Computed values

HSE06+D3(BJ) gives CdB₂C₈N₈ (space group P3̄m1) a calculated smallest direct gap of 7.442 eV.

HSE06+D3(BJ) predicts that TiBrI₂ (space group Ama2) (uniaxial strain ε = +3% along [010]) has a net magnetic moment of 0.25 μB per atom.

DFT-HSE06 predicts that LaBiIn₂O₆ (space group Pmn2₁) (+0.5% biaxial strain parallel to (010)) has a calculated band gap of 4.07 eV.

DFT-PBEsol gives K₂LiGaF₆ (space group Fm3̄m) a volume of 12.6 Å³ per atom.

DFT-PBEsol gives Y₅Cu₄Ga (space group P4/mmm) (uniaxial strain ε = -2.4% along [001]) (remark: doubtful) an energy relative to the unstrained cell of 3.970 meV/atom.

PET-OMat-S (machine-learned potential) predicts that Ir6Cu3AlIn2 (space group C2/m) has a volume of 14.8 Å³ per atom.

DFT-PBEsol predicts that weberite-type Gd₃NbO₇ (space group C222₁) (applied [010]–[100] shear of +3%) has a net magnetic moment of 1.91 μB per atom.

DFT-PBEsol gives AgNaIn₂S₄ (space group I4̄2m) a formation energy of -0.63 eV per atom.

DFT-r2SCAN gives karrooite (MgTi₂O₅) (-1.6% biaxial strain parallel to (010)) a hole mass (harmonic mean over directions) of 1.026 m_e, an energy relative to the unstrained cell of 6.074 meV/atom and a mean in-plane stress, positive in tension of -5.131 GPa.

HISS gives La₄Zn₄InGa₃ (space group Pm) a calculated band gap of 0.00 eV.

evGW0@r²SCAN predicts that K₂HgSe₂ (space group C2/m) has a calculated band gap of 3.73 eV.

WC gives CrAlF₆ (space group R3̄) a lowest optical phonon at the zone centre (negative if imaginary) of 121.8 cm⁻¹.

r²SCAN-L gives hcp Al (space group P6₃/mmc) a volume of 15.7 Å³ per atom. In experiments on Al (Fm-3m), the volume is 16.41 Å³/atom (diffraction).

r²SCAN+rVV10 gives TaZr2S2Se4 (space group P3m1) a density of states within about 0.2 eV of the Fermi level of 0.376 states/eV per atom.

MACE-MPA-0 (machine-learned potential) gives wurtz-stannite AgCd₂GaS₄ (-4.5% biaxial strain parallel to (001)) a volume of 23.0 Å³ per atom. In experiments on unstrained AgCd2GaS4 (Pmn21), the volume is 23.30 Å³/atom (293 K, diffraction).

HSE06+D3(BJ) gives C12H10Cl2HgN2O4 (space group P-1) (remark: doubtful) a hole mass (harmonic mean over directions) of 2.030 m_e.